DFT results

Hf3NbSi8 [C222, orthorhombic] was studied in r²SCAN, where its volume equals 15.6 Å³/atom. RuWO5 [Amm2, orthorhombic] was studied in SevenNet-l3i5 (machine-learned potential), where its volume equals 13.5 Å³/atom. Within PBEsol, In3ScO6 [R3] is found to have a volume of 12.5 Å³/atom. Y2ZrO5 [C2/c, monoclinic] ((001)-plane biaxial strain: +1.5%) was studied in PBE, where its volume equals 14.7 Å³/atom. LaNi3 [R-3m] (+2% uniaxial strain along [1-100]) was studied in PBEsol, where its volume equals 14.7 Å³/atom. Experimentally, unstrained LaNi3 (R-3m) has a volume of 15.56 Å³/atom (diffraction). Within AM05, beta-FeB (non-spin-polarized) is found to have a volume of 7.6 Å³/atom. Experimentally, FeB (Pnma) has a volume of 8.23 Å³/atom (300 K, diffraction). Within r²SCAN, SnSi3C2Ge2 [Cmm2, orthorhombic] (at 7.5 GPa) is found to have a volume of 15.3 Å³/atom. ordered TiSi0.5Ge0.5 [P-6m2, hexagonal] ((0001)-plane biaxial strain: -0.8%) was studied in r²SCAN, where its volume equals 17.3 Å³/atom. Within GFN1-xTB (tight binding), ordered In0.75Ga0.25P [R3m, rhombohedral] is found to have a volume of 25.3 Å³/atom. Within PBE, Fe [I4/mmm, tetragonal] ((001)-plane biaxial strain: -1%) is found to have a volume of 10.8 Å³/atom. Measurements on unstrained Fe (Im-3m) find a volume of 11.70 Å³/atom (8 K, diffraction). LiFeAs2O7 [C2, monoclinic] was studied in vdW-DF-C09, where its volume equals 11.8 Å³/atom. SiO2 [P6422] (+0.8% biaxial strain in the (0001) plane) was studied in PET-MAD-S 1.6 (machine-learned potential), where its volume equals 13.8 Å³/atom. Experimentally, unstrained SiO2 (P6222) has a volume of 13.23 Å³/atom (diffraction). Within CHGNet 0.3.0 (machine-learned potential), CuSn4 [Ccce] (-1% biaxial strain in the (001) plane) is found to have a volume of 24.6 Å³/atom. Mo2N [I4_1/amd, tetragonal] ((110)-plane biaxial strain: -1%) was studied in PBE, where its volume equals 11.9 Å³/atom. As measured, unstrained Mo2N (I41/amd) has a volume of 11.76 Å³/atom (diffraction). BaSr2Cl6 [P-6, hexagonal] ((0001)-plane biaxial strain: -3%) was studied in PBEsol, where its volume equals 24.9 Å³/atom. Al2NP [P-6m2, hexagonal] was studied in optB88-vdW (remark: doubtful: it relaxed to a cell whose proportions differ from the given one's by over 8%), where its volume equals 21.0 Å³/atom. Ti2IrPdSi4 [Pm] (+1.5% uniaxial strain along [010]) was studied in PET-OMat-S (machine-learned potential), where its volume equals 14.7 Å³/atom. Within SCAN, VN [P6_3mc, hexagonal] ((0001)-plane biaxial strain: +1.5%) is found to have a volume of 10.7 Å³/atom. In experiments on unstrained VN (Fm-3m), the volume is 8.79 Å³/atom (diffraction). Within PBE, Ga2CS [P3m1] is found to have a volume of 16.9 Å³/atom. Within rigid-ion Morse (force field), BaSrZr2O6 [Pmm2] (remark: doubtful: the cell's symmetry or starting geometry may have kept it from a lower structure) is found to have a volume of 14.6 Å³/atom. Within GFN1-xTB (tight binding), ordered PbSe0.5Te0.5 [R-3m, rhombohedral] ((0001)-plane biaxial strain: -1%) is found to have a volume of 27.8 Å³/atom. TlCuZrS3 [Cmcm, orthorhombic] was studied in PBE, where its volume equals 22.0 Å³/atom. Within PBE, ordered Ga0.5Al0.5Sb [P-4m2, tetragonal] is found to have a volume of 30.3 Å³/atom. Within rev-vdW-DF2, Ta3Mo [P2/m, monoclinic] is found to have a volume of 17.3 Å³/atom. BaZnFeH6 [F-43m, cubic] was studied in PBE, where its volume equals 10.6 Å³/atom. Pt2MgCoO4 [P2/m, monoclinic] was studied in PBEsol, where its volume equals 10.5 Å³/atom. Within PET-MAD-S 1.6 (machine-learned potential), Cd3Se3O10 [P2_1, monoclinic] is found to have a volume of 14.3 Å³/atom. Measurements on it find a volume of 14.24 Å³/atom (293 K, diffraction). Within LDA, WSiGeO6 [P2, monoclinic] is found to have a volume of 15.5 Å³/atom. ZrO2 [Pbcn, orthorhombic] was studied in rigid-ion Morse (force field), where its volume equals 12.6 Å³/atom. As measured, ZrO2 (P21/c) has a volume of 11.73 Å³/atom (298 K, diffraction). Within PBE, Ba2BiNbO6 [P4/mmm, tetragonal] is found to have a volume of 16.3 Å³/atom. Within CHGNet 0.3.0 (machine-learned potential), thortveitite-type Mn2P2O7 is found to have a volume of 11.9 Å³/atom. As measured, it has a volume of 11.45 Å³/atom (diffraction). Within PBE, HfTiV2O8 [P2, monoclinic] ((001)-plane biaxial strain: -1.6%) is found to have a volume of 11.8 Å³/atom.